First-principles data

DFT-r2SCAN gives L12-ordered Au3Cu a mean atomic volume of 16.1 Å³ per atom. In the lab, it shows a volume of 15.76 Å³/atom (diffraction).
DFT-PBEsol predicts that RbO3Br (R3m, no. 160) has a mean atomic volume of 17.6 Å³ per atom.